Within DFT-r2SCAN, the (210) surface of Zr3Ga2 (P4/mbm) is found to have a surface formation energy of 2.0 J m-2.
Hf3TiO8 (P-1) was studied in DFT-r2SCAN, where its bulk elastic modulus equals 191 GPa.
Within r2SCAN+rVV10, MgAg3Sn (Cmcm) is found to have a magnetic moment per atom of 0.0 Bohr magnetons per atom.
Within r2SCAN+rVV10, the (101) surface of MgHgCd2Se4 (I-42m) is found to have a surface formation energy of 0.6 J m-2.
Within RPBE, the A15 W (100) surface is found to have a ΔE_O (RPBE) of -1.68 eV, a ΔE_C (RPBE) of 0.99 eV and a RPBE adsorption energy of C relative to that of O of 2.67 eV.
NaFeMo2O8 (C2/c) was studied in r2SCAN+U, where its formation energy equals -1.9 eV per atom.
The (110) surface of Ti3Co2 (P4/mmm) was studied in DFT-r2SCAN, where its work function equals 4.2 eV.
Within DFT-r2SCAN, FeCo4Al (C2/m) is found to have a maximum local magnetic moment of 2.99 μB, a μ_0M_s of 1.64 T, an absolute DOS spin polarization at EF of 60 % and an energy advantage of parallel spin alignment over the best alternative arrangement of 59 meV per magnetic atom.
Within DFT-r2SCAN, YCu9Ga2 (I41/amd) is found to have a calculated energy band gap of 0.0 eV.
Within r2SCAN+rVV10, BaCu2GeSe4 (P3_121) is found to have a bulk elastic modulus of 54 GPa.
Within r2SCAN+rVV10, Tl2MnCl4 (P2_1/m) is found to have a calculated energy band gap of 3.3 eV.
Within DD-r2SCANH with spin-orbit coupling, MgZn3Te4 (I-42m) is found to have a calculated energy band gap of 2.5 eV. Measurements on MgZn3Te4 (alloy, F-43m) find a band gap of 2.4 eV (UV-vis-NIR transmittance).
Within DFT-r2SCAN, Eu5Pt2 (C2/c) is found to have a theoretical density of 8.83 g/cm³, a ΔE vs. competing phases of -4 meV atom⁻¹, a cohesive energy of 3.92 eV per atom and a density of states at the Fermi level of 0.77 per eV per atom.
The (110) surface of B33 TiNi (Cmcm) (no spin) was studied in DFT-r2SCAN, where its surface formation energy equals 2.3 J m-2.
Within DFT-r2SCAN, the (001) surface of BaTbAgTe3 (Cmcm) is found to have a surface formation energy of 0.4 J m-2.
Mg15MnS16 (Im-3m) was studied in r2SCANh, where its theoretical density equals 2.75 g/cm³ and its ΔE vs. competing phases equals 1 meV atom⁻¹.